## SrCo2Ga3 in Cmcm, No. 63, point defect Ni_Co, 1 of 8 replaced
HSE06 hybrid DFT results
remark: doubtful: it includes the strain energy of another functional's geometry
substitution energy: -1.20 eV

## NbW3Se5Te3 in P3m1, No. 156, neutral point defect V_Se (site 1 of 5), supercell size: 36 atoms
HSEsol results
density of states within about 0.4 eV of the Fermi level: 0.216 states/eV per atom

## Ir4Co in I4/m, (110) surface, 8.4 Å film
DFT (PBEsol) results
density of states within about 0.2 eV of the Fermi level: 1.341 states/eV per atom
spin polarisation near the Fermi level: -21.33 %
largest spin moment on one atom: 1.304 μB

## Ca6SnO8 in Fm-3m, No. 225, point defect Fe_Sn, 1 of 4 replaced
RS-DDH results
remark: doubtful
computed widest gap near the Fermi level: 3.845 eV

## YWB4 in Pbam, No. 55
DFT (PBEsol) results
volume: 10.4 Å³/atom

## In3SeF7 in P3m1, No. 156
DFT-LDA results
mean electron effective mass: 0.55 m_e

## ZrIrNiAl in F-43m, No. 216, point defect Cd_Al, 1 of 8 replaced
r2SCAN meta-GGA results
density of states within about 0.4 eV of the Fermi level: 0.620 states/eV per atom

## CuC4NH3I in P-1, sheet, 1 layer
r²SCAN+D3(BJ) results
electron affinity: 3.60 eV

## Ni5Cu6 in C2/m, No. 12
EAM (force field) results
volume: 11.6 Å³/atom

## Ba2GeNAs in P2_1/m, No. 11
HSE06 hybrid DFT results
lattice constant a: 7.064 Å
lattice constant b: 4.170 Å
lattice constant c: 9.645 Å
density: 5.414 g/cm³
mean distance to the nearest neighbour: 2.417 Å
β of the conventional cell: 109.6 °

## V3B4 in Immm, No. 71, (010) surface, 6.0-Å-thick slab
HSE06 hybrid DFT results
net magnetic moment: 0.29 μB/atom

## PdBiS in P2_13, No. 198, point defect Cl_S, 1 of 8 replaced
HSE06 hybrid DFT results
substitution energy: -0.13 eV

## V3Ru2Fe2, (0001) film, about 12 Å thick (on the ordered crystal's own axes), with Ni for the outermost Fe
r2SCAN meta-GGA results
remark: doubtful: the cells may be in different spin or electronic states, so their differences needn't come from the stated change
net magnetic moment: 0.52 μB/atom

## CNAS (Ca3Al3Si2NbO14), point defect Hg_Al, 1 of 6 replaced
DFT (PBEsol) results
net spin moment of the cell: 1 μB
largest spin moment on one atom: 0.227 μB

## Ti2Ga in Cmcm, No. 63
DFT-LDA results
remark: doubtful: it includes the strain energy of another functional's geometry
formation energy: -0.40 eV/atom
expt.: Ti2Ga (P63/mmc): formation enthalpy -117 kJ/mol (powder, 298 K, direct synthesis calorimetry)

## CoAg2Cu3 in P-3m1, No. 164
DFT-LDA results
density of states within about 0.2 eV of the Fermi level: 0.577 states/eV per atom
spin polarisation near the Fermi level: -45.89 %
largest spin moment on one atom: 1.504 μB

## TaCo6Al5 in Cmmm, No. 65, (010) surface, 18.3-Å-thick slab
BEEF-vdW results
remark: doubtful: it includes the strain energy of another functional's geometry
surface energy: 1.98 J/m2

## cubic CdS in F-43m, No. 216, point defect Se_S, 1 of 16 replaced
HSE06@PBE results
computed widest gap near the Fermi level: 2.053 eV
computed gap between filled and empty levels: 2.053 eV
expt.: undoped CdS (cubic, F-43m): band gap 2.5 eV (298 K)

## MgBe2P2 in P-3m1, No. 164, (11-20) surface, 9.1-Å-thick slab
LAK results
remark: doubtful: it includes the strain energy of another functional's geometry
surface energy: 0.86 J/m2

## Ca2Pt4CuSi3 in P-4m2, neutral Cu-on-Si antisite (4-fold site), 30-atom cell, from the pure elements
PET-OMat-S (machine-learned potential) results
formation energy: 0.91 eV

## CaSiN2 in Pna2_1, No. 33, point defect As_N (site 2 of 2), 1 of 16 replaced
r²SCAN+D3(BJ)-ATM results
remark: doubtful: it includes the strain energy of another functional's geometry
substitution energy: 3.26 eV

## CrWN2 in R3m, No. 160, (11-20) surface, 7.1-Å-thick slab
HSE06 hybrid DFT results
remark: not the ground state
computed band gap: 0.00 eV

## half-Heusler ZrNiGe, (110) surface, 6.2-Å-thick slab
r2SCAN meta-GGA results
work function: 4.00 eV

## Sc4SnN2S in P-6m2, No. 187
DFT-LDA results
density of states within about 0.4 eV of the Fermi level: 0.349 states/eV per atom

## ordered CsBr0.6I0.4 in C2/m, No. 12, point defect Se_I, 1 of 6 replaced
DFT (PBEsol) results
net spin moment of the cell: 1 μB
largest spin moment on one atom: 0.860 μB

## Ti2IrGe2 in P4/mnc, No. 128, neutral point defect H_i, relative to the pure elements, supercell of 40 atoms
r2SCAN meta-GGA results
formation energy: 0.12 eV

## Sr4In2Ga in R-3m, No. 166, (10-11) surface, 14.3-Å-thick slab
r²SCAN+D4 results
surface energy: 0.69 J/m2

## CoPt in P4/nmm, No. 129, (001) surface, 7.2-Å-thick slab
DFT-LDA results
remark: doubtful: it includes the strain energy of another functional's geometry
surface energy: 2.38 J/m2

## Mg4Pd3Au in R-3m, No. 166
PET-OMAD-S (machine-learned potential) results
lowest optical phonon at the zone centre (negative if imaginary): 65.88 cm⁻¹

## orthorhombic RuB2, point defect Cu_Ru, 1 of 8 replaced
r2SCAN meta-GGA results
density of states within about 0.4 eV of the Fermi level: 0.266 states/eV per atom

## Ga5PAs2Sb2 in Cm, (010) surface, 6.1 Å film
HISS results
ionization energy: 5.54 eV

## NaGaTe2 in I-42d, No. 122, point defect I_Te, 1 of 16 replaced
DD-RSH-CAM results
computed widest gap near the Fermi level: 1.466 eV
computed gap between filled and empty levels: 0.774 eV
net spin moment of the cell: 1 μB
largest spin moment on one atom: 0.129 μB